DFT-r2SCAN predicts that D03 LaMg3 has a volume of 26.4 Å³ per atom. In the lab, it shows a volume of 26.29 Å³/atom (diffraction). r²SCAN+rVV10 gives Cs4OBr2 (space group I4/mmm) an energy above hull of 54 meV/atom, a cohesive energy of 2.93 eV/atom and a density of 4.04 g/cm³. DFT-HSE06 gives Li3Ce2ZrSe6 (space group C2/m) a theoretical least direct gap of 0.49 eV. DFT-HSE06 predicts that Sr4Sb2O9 (space group P2_1/c) has a theoretical least direct gap of 3.83 eV, a theoretical band gap with spin-orbit coupling of 3.78 eV and a theoretical least direct gap with spin-orbit coupling of 3.83 eV. DFT-r2SCAN predicts that IrGa2 (space group Cmcm) has a reflectance (450 nm) of 44 %, a reflectance (550 nm) of 43 %, a reflectance (633 nm) of 43 % and a reflectance (650 nm) of 43 %. DFT-r2SCAN predicts that Y4NiRh2 (space group R-3m) has an absorption of a small sphere in water (400 to 700 nm) of 21 μm²/μm³ and an absorption of a small sphere in water (700 to 1350 nm) of 6.4 μm²/μm³. r²SCAN+U+rVV10 predicts that Ni(NO3)2·2H2O (space group P2_1/c) has a shear modulus of 21.4 GPa, a Young's modulus of 52.9 GPa, a Poisson ratio of 0.24, a density of 2.68 g/cm³, a hydrostatic bulk modulus of 33.0 GPa and a universal anisotropy index of 0.58. DFT-r2SCAN gives YSn (space group Cmcm) a unscreened plasma energy of free electrons of 3.64 eV, a least unscreened plasma energy over polarisations of 2.21 eV, a lowest plasmon of 13.69 eV, a sunlight absorbed by an opaque piece of 52 %, a daylight through a 10 nm film of 30 % and a width of hyperbolic range of 0.00 eV. DFT-r2SCAN gives Zr5AgGe3 (space group P6_3/mcm) an interband ε2 (0.5 eV) of 70, an interband ε2 (0.75 eV) of 36, an interband ε2 (1 eV) of 33, an interband ε2 (1.25 eV) of 26, an interband ε2 (1.5 eV) of 24 and an interband ε2 (2 eV) of 20. DFT-r2SCAN predicts that Ir2AuB2 (space group I4/mmm) has a nearest neighbours (B–B) of 2.07 Å, a nearest neighbours (Ir–B) of 2.11 Å and a nearest neighbours (Ir–Au) of 2.90 Å. DFT-r2SCAN gives Ba3CaSn2O6 (space group P-3m1) a hole mass (in the ab plane) of 0.71 m_e and a hole mass (along c) of 2.0 m_e. DFT-r2SCAN gives TaAgAl2 (space group P4/mmm) a resistivity times mean free path along worst axis of 21.9 ×10⁻¹⁶ Ω m².